Computed values

LDA predicts that rhombohedral Sb [R-3m] (+1.5% biaxial strain in the (0001) plane) (remark: doubtful) has a density of states within about 0.2 eV of the Fermi level of 0.085 states/eV per atom. LAK predicts that Pt₄GeV [P6̄m2] ((0001) plane strained biaxially by +2.4%, remaining dimensions unchanged) (remark: doubtful: the average over energy may be far from the value at the Fermi level itself, and can even change the other way) has a density of states within about 0.2 eV of the Fermi level of 0.810 states/eV per atom. SevenNet-l3i5 (machine-learned potential) gives Ta₂NbN₃ [P6̄] a volume of 11.7 Å³ per atom. GGA-PBEsol predicts that Hf₂Nb₂CrN₅ [I4/mmm] (ε_biax = +1.2% in the (001) plane) has a volume of 10.7 Å³ per atom. SevenNet-0 (machine-learned potential) predicts that ordered Sr₀.₅Ba₀.₅ZrO₃ [P4/mmm] has an energy of formation of -3.25 eV per atom. r²SCAN predicts that NaBaNbBiO₆ [F4̄3m] (pressure: 12 GPa) has a lattice constant a of 8.174 Å, a density of 6.790 g/cm³, a mean distance to the nearest neighbour of 2.154 Å, a shortest distance from Ba to its first shell of neighbours of 2.891 Å, a longest distance from Ba to its first shell of neighbours of 2.891 Å and a change in volume of -6.885 %. r²SCAN predicts that LaBiAl₂O₆ [P4₂/mcm] (pressure: 12 GPa) has a hole mass (harmonic mean over directions) of 0.782 m_e. PBE+D3(BJ) gives MoSeTe [P6₃mc] (ε_biax = +1% in the (0001) plane) a lowest optical phonon at the zone centre (negative if imaginary) of 30.43 cm⁻¹. PBE+D3(BJ) gives BaSi2 [P6/mmm] a volume of 24.4 Å³ per atom. In the lab, it shows a volume of 26.87 Å³/atom (diffraction). GGA-PBEsol gives InPb2ReO6 [Fm-3m] a density of states within about 0.2 eV of the Fermi level of 0.348 states/eV per atom and a spin polarisation near the Fermi level of 84.27 %. r²SCAN predicts that RuTiCN [P63mc] (at 2 GPa) has a density of states within about 0.2 eV of the Fermi level of 0.418 states/eV per atom. GGA-PBE gives t-hafnia (ε_biax = -3% in the (001) plane) (remark: doubtful; without LO-TO splitting) a top optical phonon of 722 cm⁻¹. Experiment gives unstrained HfO2 (P21/c) a highest zone-centre phonon of 773 cm⁻¹ (Raman scattering). GGA-PBE gives diamond cubic silicon a calculated smallest direct gap of 2.558 eV. When it is measured, the smallest direct gap is 3.3 eV (diamond, 300 K). MACE-MPA-0 (machine-learned potential) gives TiMoRu₃Ni₃ [P4mm] an energy of formation of -0.18 eV per atom. r²SCAN predicts that HgMnFeO₄ [Pc] has a net moment of 0.00 μB per atom. revPBE gives WMoCoB2 [Cmmm] a density of states within about 0.2 eV of the Fermi level of 0.661 states/eV per atom.